LDA gives FeAu5 [Cmmm] (on the lattice of PdAu5) a net magnetization of 0.52 μB per atom.
HSE12s predicts that 1T-vanadium diselenide (+2% axial strain in the [0001] direction) has a net magnetization of 0.44 μB per atom.
PBEsol predicts that MnCo2Ge [Fm-3m] (at 2.5 GPa) has a net magnetization of 1.25 μB per atom. Measurements on MnCo2Ge (Fm-3m) at ambient pressure find a saturation moment per atom of 1.272 μB (polycrystal, saturation magnetisation from M-H loops at 5 K).
r2SCAN predicts that MoCr2Li3O6 [C2/m] (remark: doubtful) has a net magnetization of 0.25 μB per atom.
TM gives AgNi3N [Pm-3m] (under biaxial strain of +1.5% in the (001) plane) a net magnetization of 0.17 μB per atom.
PBEsol predicts that Co2Ni3Ag [P4/mmm] (+0.75% biaxial strain in the (001) plane) has a net magnetization of 0.88 μB per atom.
HISS predicts that Al3Cu2Tb [P6/mmm] has a net magnetization of 1.03 μB per atom.
r2SCAN predicts that NaMoCl6 [R-3] (+1% uniaxial strain along [0001]) has a net magnetization of 0.12 μB per atom.
MVS predicts that Mn7Pd [Fm-3m] (remark: doubtful: the cells may be in different spin or electronic states, so their differences needn't come from the stated change) has a net magnetization of 2.05 μB per atom.
rSCAN gives GaCo2Fe [Fm-3m] (+1.5% strain along [111], no Poisson relaxation) a net magnetization of 1.30 μB per atom. Experiment gives unstrained GaCo2Fe (Fm-3m) a saturation moment per atom of 1.26 μB.
r2SCAN gives Co4Rh [I4/m] a net magnetization of 1.71 μB per atom.
r2SCAN gives TiSc [P-6m2] (SL with (m, n) = (3, 3)) a net magnetization of 0.30 μB per atom.
r2SCAN+rVV10 predicts that CoAuCu [P3m1] (+3% biaxial strain in the (11-20) plane) has a net magnetization of 0.65 μB per atom.
HSE06 gives Mg3Mn3Se4Te2 [P3m1] (+2% biaxial strain in the (0001) plane) (remark: not the ground state) a net magnetization of 1.25 μB per atom.
r2SCAN gives Pd5NiV2 [I4/mmm] (remark: doubtful) a net magnetization of 0.33 μB per atom.
PBEsol gives MnGa2O4 (manganese gallate) [I-4] a net magnetization of 0.71 μB per atom.
PBEsol gives Ni4Fe [I4/m] a net magnetization of 1.03 μB per atom. Measurements on Fe0.2Ni0.8 (alloy, Fm-3m) find a saturation moment per atom of 1.06 μB (magnetization below 5 K).
r2SCAN predicts that Co2RuW [I-4m2] has a net magnetization of 0.70 μB per atom.
r2SCAN gives full-Heusler AlCo2Mn (under biaxial strain of +0.8% in the (001) plane) a net magnetization of 1.04 μB per atom. When AlCo2Mn (Fm-3m) is measured, the net moment is 1 μB/atom (at 4.2 K, by magnetometry, on a polycrystal).
PBEsol gives In4Cu2Fe [I4/mmm] (remark: not the ground state) a net magnetization of 0.19 μB per atom.
WC gives Co2EuGe2 [I4/mmm] a net magnetization of 1.37 μB per atom.
vdW-DF gives NiTa2O6 [C2/m] a net magnetization of 0.22 μB per atom.
PBEsol gives CaMg2VO4 [Cmmm] (remark: not the ground state) a net magnetization of 0.35 μB per atom.
HSE06 gives Rb2VI3F [Immm] a net magnetization of 0.43 μB per atom.